First-principles data

Calculations on In2GaP2As in Imm2 with HSE06@PBE yield a calculated lowest direct bandgap of 1.007 eV.

Calculations on SiSn in P63mc with DFT-PBEsol yield a G_H of 38.38 GPa, a VRH Young's modulus of 95.43 GPa, a c11 of 118.2 GPa, a c12 of 38.87 GPa and a c13 of 28.04 GPa.

Calculations on Sc3TlO (scandium thallium oxide) in Pm-3m with DFT-HSE06 yield a mean density of states in a window of roughly ±0.2 eV centred on E_F of 0.460 states/eV per atom.

With DFT-r2SCAN, we obtain for the Hf-Ag-Zn compound HfAg4Zn in F-43m (on the lattice of HfLi4Zn) a mean density of states in a window of roughly ±0.2 eV centred on E_F of 0.249 states/eV per atom.

Calculations on the Mn-Co-Pt compound MnCo2Pt9 in P4/mmm with PBEsol+SOC yield a net magnetization of 0.83 μB per atom.

With DFT (LDA), we obtain for Ca2AsI in P3m1 (+2.25% shear strain between [0001] and [1-100]) an E(ε) − E(0) of -0.587 meV atom⁻¹ and a stress in shear of -0.254 GPa.

Calculations on ZrV2SeS5 in Cm with PBEsol+SOC yield a mean density of states in a window of roughly ±0.2 eV centred on E_F of 0.504 states/eV per atom, a max. atomic spin moment m_s of 1.025 μB and a largest orbital moment magnitude on any atom of 0.022 μB.

With DFT-HSE06, we obtain for A15 V3Sn in Pm-3n (-1% biaxial strain in the (111) plane) a calculated electronic band gap of 0.00 eV. Experiment gives unstrained V3Sn (A15, Pm-3n) a band gap of 0 eV (a metal, no gap).

With SevenNet-0+D3(BJ) (machine-learned potential), we obtain for Hg2Zn2SeTe3 in P3m1 (remark: without LO-TO splitting) an ω_max(Γ) of 198 cm-1.

With PET-OMat-S (machine-learned potential), we obtain for MnGe4Se5 in I4 (remark: not the ground state) a lowest zone-center optical phonon frequency (negative if imaginary) of 40.28 cm-1.

Calculations on YS2 (yttrium sulfide) in C2/m with MACE-MPA-0 (machine-learned potential) yield a lowest zone-center optical phonon frequency (negative if imaginary) of 81.37 cm-1.

With PBEsol+DMFT, we obtain for ZrV2Te4 (zirconium vanadium telluride) in Cm a largest screened d-shell local moment in the paramagnetic phase of 3.006 μB and a largest instantaneous d-shell magnetic moment of 3.216 μB.

Calculations on β-WB in Cmcm (+2.4% biaxial strain in the (001) plane) with DFT-r2SCAN yield a largest W–ligand distance in the first coordination shell of 2.558 Å and a perpendicular strain ε_⊥ along the (001) normal of -2.054 %.

Calculations on LiCu2F6 (lithium copper fluoride) in P321 with DFT-PBEsol yield a net magnetization of 0.10 μB per atom.

With rVV10, we obtain for C2Cl4N3As in Cmcm a compression modulus of 14 GPa.

Calculations on Ti3NiTe6 (titanium nickel telluride) in R-3 with DFT-PBEsol yield a c33 of 109.7 GPa, a c44 of 47.99 GPa, a Poisson's ratio from the Hill-averaged bulk and shear moduli of 0.245, an aggregate compressional wave velocity V_P of 4.045 km s⁻¹, a transverse sound velocity v_t of the polycrystalline aggregate of 2.351 km s⁻¹ and a Θ_D (elastic) of 274.4 K.

Calculations on NiCo6Ge (nickel cobalt germanide) in P-6m2 with DFT-PBEsol yield a ΔE_f of -0.06 eV per atom.

With DFT-PBEsol, we obtain for infinite-layer LaNiO2 an a of 3.882 Å, a c-axis length of 3.357 Å, a mass density of 7.538 g cm⁻³ and an average nearest-neighbor distance of 2.097 Å. Measurements on it find a = 3.958, c = 3.363 Å (infinite-layer tetragonal, 300 K, powder XRD).

Calculations on C18H12P4 in P-1 (at 2 GPa) with rVV10 yield a hole effective mass m_h* harmonically averaged over directions of 0.545 mₑ.

Calculations on LaFeO3 (lanthanum iron oxide) in R-3c (spins parallel) with DFT (LDA) yield a calculated electronic band gap of 0.00 eV.

Calculations on MgPb3SnTe5 in R3m with MACE-MPA-0 (machine-learned potential) yield an average volume per atom of 33.1 Å³/atom.

With DFT-r2SCAN, we obtain for MgZn4Se2Te3 in R3m (+1% uniaxial strain along [11-20]) a hole effective mass m_h* harmonically averaged over directions of 0.304 mₑ, an E(ε) − E(0) of 0.491 meV atom⁻¹ and a uniaxial stress (tension positive) of 0.627 GPa.

With DFT-r2SCAN, we obtain for the Cu-Sn compound Cu5Sn in Cmmm (at 8 GPa) an average volume per atom of 12.5 Å³/atom.

With DFT-r2SCAN, we obtain for CsHgN3O6 in R3 (-1.5% biaxial strain in the (0001) plane) (remark: doubtful: two programs disagree under PBEsol) an electron band mass of 0.47 mₑ.

Calculations on NpS (neptunium sulfide) in Fm-3m with DFT-PBEsol yield an average volume per atom of 19.6 Å³/atom.

Calculations on Bi2Se3 in Pccn with DFT-r2SCAN yield a hole effective mass m_h* harmonically averaged over directions of 0.423 mₑ. Measurements on Bi2Se3 (R-3m) find a hole mass of 0.25 m_e (density-of-states, from transport).

Calculations on Ti6Y2N in P-3m1 with DFT-PBEsol (remark: doubtful: the average over energy may be far from the value at the Fermi level itself, and can even change the other way) yield a mean density of states in a window of roughly ±0.2 eV centred on E_F of 1.159 states/eV per atom.

Calculations on VSn3Se8 (vanadium tin selenide) in P-3m1 (-0.75% biaxial strain in the (0001) plane) with PBEsol+DMFT yield a largest screened d-shell local moment in the paramagnetic phase of 1.379 μB, a largest instantaneous d-shell magnetic moment of 2.130 μB and a m*/m_band of 2.261.

With PBEsol+DMFT, we obtain for the Mn-Pt-Zn compound Mn2Pt3Zn in P-3m1 (remark: not the ground state) a largest screened d-shell local moment in the paramagnetic phase of 3.956 μB and a largest instantaneous d-shell magnetic moment of 4.053 μB.

With RPA@PBEsol, we obtain for Co3N2 (cobalt nitride) in I4/mmm (remark: doubtful: it includes the strain energy of another functional's geometry) a ΔE_f of 0.40 eV per atom.

Calculations on the Lu-W-Mo compound Lu2WMo in P4mm with MACE-MPA-0 (machine-learned potential) yield a G_H of 48.61 GPa, a VRH Young's modulus of 124.7 GPa, a c11 of 159.0 GPa, a c12 of 40.51 GPa, a c13 of 60.45 GPa and a c33 of 243.4 GPa.

Calculations on the Cr-Sn compound CrSn2 in P6222 with DFT-PBEsol (remark: doubtful: it includes the strain energy of another functional's geometry) yield a ΔE_f of 0.36 eV per atom.